Experiment gives CdS (F-43m) a volume of 24.81 Å³/atom (diffraction). rocksalt CdS was studied in r2SCAN, where its volume equals 20.3 Å³/atom.

the calcium molybdenum fluoride CaMoF₆ (Fm3̄m, #225) was studied in r2SCAN, where its volume equals 18.6 Å³/atom.

Measurements on BaIn2O4 (P21/c) find a volume of 14.68 Å³/atom (diffraction). the barium indium oxide BaIn₂O₄ (Fd3̄m, #227) was studied in r2SCAN+rVV10, where its volume equals 15.9 Å³/atom.

Within r2SCAN, the copper rhenium oxide CuReO₄ (I4̄, #82) is found to have a volume of 22.8 Å³/atom.

Experiment gives MnSeO4 (Pnma) a volume of 13.39 Å³/atom (diffraction). MnSeO₄ (Cmcm, #63) was studied in r2SCAN, where its volume equals 13.1 Å³/atom.

the tantalum telluride TaTe₅ (Cmcm, #63) was studied in PBE, where its volume equals 34.7 Å³/atom.

Within r2SCAN, RbY(CO₃)₂ (R3̄m, #166) is found to have a volume of 14.7 Å³/atom.

As measured, CuHgSCl (Pbam) has a volume of 22.36 Å³/atom (diffraction). Within r2SCAN+D3, CuHgSCl (Pmma, #51) is found to have a volume of 22.1 Å³/atom.

Within r2SCAN+D4, Lu(OH)Cl₂ (C2/m, #12) is found to have a volume of 19.3 Å³/atom.

Measurements on CoSO4·H2O (C2/c) find a volume of 9.86 Å³/atom (diffraction). Within r2SCAN+U+rVV10, CoSO₄·H₂O (C2/c, #15) is found to have a volume of 9.6 Å³/atom.

Within r2SCAN+U, layered LiFeO₂ (R3̄m, #166) is found to have a volume of 8.5 Å³/atom.

MgBe2Se3 (Cmc21) was studied in r2SCAN+rVV10, where its volume equals 19.7 Å³/atom.

Within r2SCAN, the cesium cadmium technetium bromide Cs₂CdTcBr₆ (Fm3̄m, #225) is found to have a volume of 34.1 Å³/atom.

In experiments on CaF2 (Fm-3m), the volume is 13.50 Å³/atom (100 K, diffraction). Within PBE, the calcium fluoride CaF₂ (P6̄2m, #189) is found to have a volume of 12.7 Å³/atom.

LiInSe2 (C222) (no spin) was studied in r2SCAN, where its volume equals 26.2 Å³/atom.

BaRhSi (P213) was studied in optB86b-vdW, where its volume equals 24.1 Å³/atom.